tetragonal BaCuRuAs2 in I-4m2 (under uniaxial strain of +1% in the [001] direction) was studied in r²SCAN, where its atomic volume equals 21.4 Å^3/atom. trigonal Hf4S7Se in P3m1 (biaxially strained by -2.25% in the (0001) plane) was studied in r²SCAN+rVV10, where its atomic volume equals 21.9 Å^3/atom. beta-Ga2O3 in C2/m (biaxially strained by -0.75% in the (010) plane) was studied in GGA-PBEsol, where its atomic volume equals 10.5 Å^3/atom. As measured, unstrained Ga2O3 (C2/m) has a volume of 10.44 Å³/atom (273 K, diffraction). wurtzite InSb in P63mc (+1.6% biaxial strain in the (0001) plane) was studied in r²SCAN, where its atomic volume equals 36.1 Å^3/atom. In experiments on unstrained InSb (F-43m), the volume is 34.12 Å³/atom (diffraction). Within PET-MAD-S 1.6 (machine-learned potential), monoclinic Y6ScAlN8 in P2/m is found to have an atomic volume of 13.5 Å^3/atom. Within GGA-PBE, trigonal CaAl2Si2 in P-3m1 (biaxially strained by +2% in the (0001) plane) is found to have an atomic volume of 21.8 Å^3/atom. As measured, unstrained CaAl2Si2 (P-3m1) has a volume of 21.11 Å³/atom (diffraction). Within GGA-PBEsol, orthorhombic Ta3W2N5 in Amm2 is found to have an atomic volume of 10.4 Å^3/atom. Within PET-OMat-S (machine-learned potential), cubic Ta4Al3Ru in Im-3m is found to have an atomic volume of 16.6 Å^3/atom. Within MACE-MPA-0 (machine-learned potential), trigonal CdAl2CSi in P3m1 (under 3 GPa pressure) is found to have an atomic volume of 16.9 Å^3/atom. Within GGA-PBE, tetragonal Zr5SiN8 in I-4 is found to have an atomic volume of 13.6 Å^3/atom. Within r²SCAN, Ni6Si2Ge in P-6 (at 5 GPa) is found to have an atomic volume of 10.8 Å^3/atom. orthorhombic Mg3SnSe2Te2 in Pmmm was studied in GGA-PBEsol, where its atomic volume equals 24.8 Å^3/atom. Pb2ZrHfO6 in P4mm was studied in GGA-PBE, where its atomic volume equals 14.7 Å^3/atom. tetragonal CuBiOTe in P4/nmm was studied in GGA-PBE, where its atomic volume equals 20.2 Å^3/atom. Within GGA-PBE, MgO in P63mc is found to have an atomic volume of 12.3 Å^3/atom. When MgO (Fm-3m) is measured, the volume is 9.33 Å³/atom (298 K, diffraction). Within rev-vdW-DF2, orthorhombic Mg2CdSnS4 in Pmm2 is found to have an atomic volume of 24.8 Å^3/atom.